C15 GdPt2 by the Hubbard-I limit (on PBEsol, with multiplets scaled to measurement) -> Hubbard-I f-ion valence 3, VB → f electron transfer energy in the Hubbard-I limit 4.5 eV